Compound & Symmetry & Case & Method & Remark & Result & measured \\
\hline
CdI2 & P21/c & - & r2SCAN+rVV10 & - & atomic volume 41.0 Å^3/atom & CdI2 (P3m1): volume 35.47 Å³/atom (diffraction) \\
rhombohedral perovskite lanthanum aluminate & - & - & DD-r2SCANH with spin-orbit coupling & - & computed Eg 6.24 eV & band gap 5.6 eV (perovskite) \\
TiO2(B) & C2/m & - & r2SCAN+rVV10 & - & E_form -3.37 eV/atom & TiO2 (phase not stated): formation enthalpy -944 kJ/mol (298 K) \\
TiN contact on −1.1%-strained GaN with a 10 ML AlN interlayer and In in channel plane 2 & - & - & our DFT code (PBE) & planes in order from the GaN & sheet carrier density ns 25.5 10¹²/cm²; average barrier height 1.77 eV; minimum buckling height of the nitride planes 0.59 Å; depth of the electron gas 3.77 Å; subband energy separation 0.935 eV & - \\
sodium orthotantalate & P2/c & - & r2SCAN & - & computed Eg 5.19 eV & - \\
rubidium tetrachloroplatinate & P4/mmm & - & HSE06 & - & computed minimum vertical gap between the valence and conduction bands 3.50 eV & - \\
beryllium-doped GaSb with a dopant concentration of 10^18.3 cm⁻³, annealed at 400 °C after growth at 400 °C, an anion share of 0.6 and a hydrogen partial pressure of 10^−1 bar & - & - & HSE (33% exact exchange) with PBEsol spin-orbit shift & - & acceptor depth 0.0107 eV & - \\
YLiK₂F₆ & Fm3̄m & - & r2SCAN & - & atomic volume 14.7 Å^3/atom & - \\
aluminum fluoride & Pm3̄m & - & r2SCAN+rVV10 & - & computed Eg 8.58 eV & AlF3 (R-3c): band gap 11.0 eV (approximate value) \\
GeSi alloy (Si content: 35%, Ga concentration: 10^19.4/cm³, growth: 850 °C in 10^−1.5 bar hydrogen, post-growth anneal: 650 °C) & - & - & HSE (25% exact exchange in Si, 33% in Ge) defect energies with mass action & - & log₁₀ of the valence-band hole concentration in cm⁻³ 19.40; thermodynamic supersaturation -0.503 eV & - \\
CaTlI₃ & Cmcm & (001) surface plane & r2SCAN+rVV10 & - & specific surface energy 0.26 J m⁻² & - \\
AcPtGa & P-62m & - & r2SCAN & - & atomic volume 23.6 Å^3/atom & - \\
AlAs–GaAs alloy (40% GaAs) doped with Be to 10^19.45 cm⁻³, grown at 900 °C, anion share 0.66 and a hydrogen partial pressure of 10^−1 bar, with a post-growth anneal at 450 °C & - & - & HSE (33% exact exchange) defect energies in mass action & - & log₁₀ of the valence-band hole concentration in cm⁻³ 19.43; thermodynamic supersaturation -0.0859 eV & - \\
BaPdH2 & P4/mmm & - & r2SCAN & - & E_form -0.56 eV/atom & - \\
K2ZrAs2 & P-3m1 & - & BEEF-vdW & - & crystallographic density Dx 3.07 g/cm^3; electronic DOS g(EF) 0.40 per eV per atom & - \\
AlBa₂SbO₆ & R3̄m & - & HSE06 & - & computed minimum vertical gap between the valence and conduction bands 4.39 eV & - \\
MoTa & Pm3̄m & (111) surface plane & r2SCAN+rVV10 & - & specific surface energy 3.64 J m⁻² & - \\
half-Heusler yttrium palladium bismuthide & - & - & r2SCAN & - & E_form -1.05 eV/atom & - \\
Ti₃Ge₂N₄ & P6₃/mmc & - & r2SCAN & - & magnetic moment 0.00 Bohr magnetons per atom & - \\
Rh₃Pd/Pd/Pt(111) (ε = −1%, T = 150 °C) & - & - & our DFT code (PBE) & - & mean d-band energy -1.62 eV; lowest swap energy with the first subsurface layer -0.38 eV; energy change upon adsorption of CO -2.25 eV; atop CO C-O stretch 2029 cm⁻¹ & - \\
Ru2PtSiP & P3m1 & - & r2SCAN & - & E_form -0.59 eV/atom & - \\
IrLaP & I4₁md & (103) surface plane & PBE & - & specific surface energy 1.09 J m⁻² & - \\
NbC on nitride planes Al·Al·Al·Al·Al·Al·Al·Al·Al·Al·Al on GaN at −0.2% strain, In in channel plane 2 & - & - & our DFT code (PBE) & planes in order from the GaN & sheet carrier density ns 18.1 10¹²/cm²; average barrier height 2.00 eV; minimum buckling height of the nitride planes 0.58 Å; depth of the electron gas 3.84 Å; subband energy separation 0.833 eV & - \\
gallium-doped Ge–46% Si alloy grown at 750 °C with a dopant concentration of 10^19.6 cm⁻³ & - & - & VASP (PBEsol) & - & log₁₀ of the valence-band hole concentration in cm⁻³ 19.60; acceptor depth 0.0209 eV; thermodynamic supersaturation -0.376 eV & - \\
Bi2ThO4Se & P4/mmm & - & r2SCAN+D4 & - & magnetic moment 0.00 Bohr magnetons per atom & - \\
1.4 µm of Al3InP4, doped to 3e16 cm⁻³ & - & - & band-to-band tunnelling in the simulated diode, from HSE06-matched PBE bands & an upper limit & log10 tunnel current at BV -20 A/cm² & - \\
Ni₂ZrY & P2₁/m & - & r2SCAN & - & magnetic moment 0.00 Bohr magnetons per atom & - \\
Co₂Pr₂Si₂I & P4̄m2 & - & r2SCAN & - & elongation of the crystal's equilibrium form 1 & - \\
K₂H₂TeO₅ & P1̄ & - & r2SCAN & - & atomic volume 15.1 Å^3/atom & - \\
Pt₂Ir₂Th₃Ba & Pmmn & (001) surface plane & r2SCAN+rVV10 & - & specific surface energy 0.35 J m⁻² & - \\
lithium metaphosphate & R3c & - & r2SCAN & - & magnetic moment 0.00 Bohr magnetons per atom & - \\
In₂Nb₂C & R3̄m & - & r2SCAN & - & atomic volume 17.8 Å^3/atom & - \\